{"formula": "Mo3NbSe6Te2", "sg": "P3m1", "case": "neutral antisite Mo on the Se sublattice (Mo_{Se}) (site 4 of 6), 36-atom cell", "xc": "DFT (r2SCAN)", "remark": "doubtful: the cells may differ in a second way, such as a distortion that only some of them made, so their differences needn't come from the stated change", "average DOS within approximately ±0.4 eV of the Fermi level [states/eV per atom]": 0.189}
{"formula": "RhPt2Al3", "case": "(110) film, about 8 Å thick, with Ru for the outermost Al", "xc": "DFT (r2SCAN)", "average DOS within approximately ±0.2 eV of the Fermi level [states/eV per atom]": 0.608, "spin polarization around the Fermi energy [%]": -5.41, "largest local magnetic moment (spin contribution) [μB]": 1.956}
{"formula": "CrWNb2C2", "sg": "P4mm", "case": "neutral vacant W site (Va_{W}), 24-atom cell", "xc": "hybrid DFT (HSE06)", "average DOS within approximately ±0.4 eV of the Fermi level [states/eV per atom]": 0.343}
{"formula": "Ag2GeS3", "sg": "Cm", "case": "Re at the Ge position (Re_{Ge}), 1 in 6", "xc": "DD-r2SCANH", "calculated widest DOS gap near the Fermi level E_F [eV]": 1.257, "calculated HOMO-LUMO gap [eV]": 1.257, "total spin magnetic moment of the cell [μB]": 1, "largest local magnetic moment (spin contribution) [μB]": 0.571, "experiment": "undoped Ag2GeS3 (Cmc21): band gap = 1.98 eV (optical absorption edge)"}
{"formula": "Ti2RuFe2IrGa2", "sg": "P-4m2", "xc": "MACE-MPA-0 (machine-learned potential)", "mean atomic volume [Å3/atom]": 13.5}
{"formula": "AgPt2Te3 (0001) surface", "sg": "P-3m1", "case": "15.5 Å film", "xc": "MS-PBEl", "average DOS within approximately ±0.2 eV of the Fermi level [states/eV per atom]": 0.177}
{"formula": "beta-MoB2", "sg": "R-3m", "case": "Fe substituting for Mo, 1 in 8", "xc": "DFT (r2SCAN)", "average DOS within approximately ±0.4 eV of the Fermi level [states/eV per atom]": 0.334}
{"formula": "SrHOCl (11-20) surface", "sg": "P63mc", "case": "4.1 Å film", "xc": "AM05", "remark": "doubtful: it includes the strain energy of another functional's geometry", "surface energy [J/m^2]": 0.47}
{"formula": "Ti4NO (100) surface", "sg": "I41md", "case": "10.4 Å film", "xc": "HISS", "average DOS within approximately ±0.2 eV of the Fermi level [states/eV per atom]": 0.490}
{"formula": "Co3PdNi2", "sg": "P3m1", "xc": "r2SCAN+rVV10", "magnetization M [μB per atom]": 1.23}
{"formula": "Y2OS2 (001) surface", "sg": "P21/c", "case": "6.7 Å film", "xc": "DFT (LDA)", "ionization potential (IP) [eV]": 6.18}
{"formula": "Ni9PdMn2", "sg": "P4/mmm", "case": "Fe at the Mn position (Fe_{Mn}), 25% Fe", "xc": "DFT (LDA)", "average DOS within approximately ±0.4 eV of the Fermi level [states/eV per atom]": 1.404, "spin polarization around the Fermi energy [%]": -8.44, "total spin magnetic moment of the cell [μB]": 20.64, "largest local magnetic moment (spin contribution) [μB]": 2.872}
{"formula": "Ru3IrCu2Al6", "sg": "P4mm", "case": "neutral Cu-on-Ir antisite, 48-atom cell", "xc": "DFT (r2SCAN)", "average DOS within approximately ±0.4 eV of the Fermi level [states/eV per atom]": 0.422}
{"formula": "FeTi3S6", "sg": "P-31c", "xc": "DFT-PBEsol", "average DOS within approximately ±0.4 eV of the Fermi level [states/eV per atom]": 0.671, "spin polarization around the Fermi energy [%]": 7.95, "largest local magnetic moment (spin contribution) [μB]": 1.377}
{"formula": "SnVNbTi", "sg": "F-43m", "xc": "DFT (r2SCAN)", "remark": "doubtful", "heat of formation [eV/atom]": -0.27}
{"formula": "Y3CoAl3Sn2", "sg": "P-62m", "case": "(10-10) surface, 12.4 Å film", "xc": "r2SCAN+rVV10", "electron work function [eV]": 3.55}
{"formula": "ScCsS2", "sg": "R3m", "case": "P at the S position (P_{S}) (site 2 of 2), 1 in 14", "xc": "hybrid DFT (HSE06)", "substitution energy [eV]": 3.28}
{"formula": "2H-tantalum(IV) sulfide", "case": "Sn at the Ta position (Sn_{Ta}), 1 in 8", "xc": "DFT (r2SCAN)", "remark": "doubtful: it includes the strain energy of another functional's geometry", "substitution energy [eV]": 4.22}
{"formula": "Ag3PdBa4", "sg": "Pmm2", "case": "Au at the Pd position (Au_{Pd}), 1 in 4", "xc": "rev-vdW-DF2", "substitution energy [eV]": -0.53}
{"formula": "NbVO4 (110) surface", "sg": "C2/m", "case": "11.0 Å film", "xc": "DFT (r2SCAN)", "ionization potential (IP) [eV]": 4.85}
{"formula": "AuCuCs2Cl2Br4", "sg": "I4/mmm", "case": "neutral vacant Cs site (Va_{Cs}), 30-atom cell", "xc": "DFT (r2SCAN)", "remark": "doubtful: the moment doesn't fit the electron count, so bands are partly filled on this k-mesh", "total spin magnetic moment of the cell [μB]": 0.778, "largest local magnetic moment (spin contribution) [μB]": 0.311}
{"formula": "Zn4Ca3SrO8", "sg": "Pm", "xc": "DFT (r2SCAN)", "remark": "doubtful", "harmonic average of the effective mass of holes over crystal directions [mₑ]": 1.805}
{"formula": "NbRb3Se3Te", "sg": "R3m", "case": "neutral vacant Nb site (Va_{Nb}), 32-atom cell, from the pure elements", "xc": "DFT (r2SCAN)", "E_f [eV]": 4.22}
{"formula": "SiGe (001) surface", "sg": "P4122", "case": "12.5 Å film, hydrogen-capped", "xc": "DFT-PBEsol", "nucleus-to-nucleus film thickness excluding hydrogen atoms [Å]": 11.09, "minimum pair distance r_min (H atoms omitted) [Å]": 2.330}